Simulation summary

formula, space group, case, theory, remark, result, measured
Laves phase Bi2Cs, "Fd-3m, No. 227", "Bi_i× defect, 24-site supercell", PBEsol, doubtful, electronic DOS in a window of about ±0.4 eV centered on the Fermi energy 0.435 states/eV per atom, -
RuWN, "P4/nmm, No. 129", -, PBEsol, without LO-TO splitting, top zone-centre optical mode 641 cm^-1, -
Al5Ni3, "C2/m, No. 12", -, PBE, -, electronic DOS in a window of about ±0.4 eV centered on the Fermi energy 0.405 states/eV per atom, -
rock-salt RbH, Fm-3m, "(110) surface, 6.3 Å film", LDA (VWN), -, theoretical energy band gap 1.72 eV, "bulk RbH (Fm-3m): optical gap 4.91 eV (at an unstated temperature, by optical transmission)"
Ni2Pd, "C2/c, No. 15", "(001) surface, film thickness 8.4 Å", PBEsol, -, mean nearest-neighbor separation 2.490 Å; z_max − z_min of the slab's atomic positions 6.422 Å; shortest nearest-neighbor distance 2.473 Å, -
Al3NAs2, "I-4m2, No. 119", -, HSE06@PBE, -, theoretical energy band gap 0.90 eV, -
ordered Sn0.75Ge0.25O2, "Immm, No. 71", "H_O defect (site 1 of 3), substituted fraction x = 1/16", SevenNet-l3i5 (machine-learned potential), -, ΔE_sub 3.76 eV, -
3R-MoSSe, R3m, "sheet, 3 layers", LDA, -, cleavage energy Ecl 0.37 J m-2, -
Pd, Fm-3m, -, PBE, -, atomic volume 15.4 Å³/atom, volume 14.71 Å³/atom (diffraction)
alpha-zirconium monosilicide, -, biaxially strained by -0.75% in the (010) plane, PBEsol, -, electronic DOS in a window of about ±0.4 eV centered on the Fermi energy 0.318 states/eV per atom, -
ordered Zr0.5Ti0.5Si2, "Pmmn, No. 59", "(010) surface, film thickness 7.2 Å", LDA (VWN), doubtful: it includes the strain energy of another functional's geometry, surface energy 1.87 J m-2, -
NbHfCN, "P3m1, No. 156", -, PBEsol, -, unit-cell parameter a 3.100 Å; c 5.381 Å; density 11.03 g cm⁻³; mean nearest-neighbor separation 2.220 Å; shortest nearest-neighbor distance 2.196 Å, -
ordered Mg0.125Cd0.375Zn0.5O, "Cm, No. 8", "Cu_Zn defect (site 1 of 3), 12.5% Cu doping", r2SCAN+D3(BJ)-ATM, -, cell spin magnetic moment 1 Bohr magnetons; largest single-site spin moment (m_max) 0.654 Bohr magnetons, -
NaCl-type lanthanum monoarsenide, -, "V_La× defect, 32-site supercell", vdW-DF, -, electronic DOS in a window of about ±0.4 eV centered on the Fermi energy 0.369 states/eV per atom, -
diarsenic triselenide, -, "As_Se× defect (site 1 of 2) in a sheet, 30-site supercell", PBEsol, -, E_vac − E_VBM 5.06 eV, -
cubic barium dichloride, -, "(111) surface, film thickness 17.1 Å", LDA, -, E_vac − E_VBM 7.27 eV, -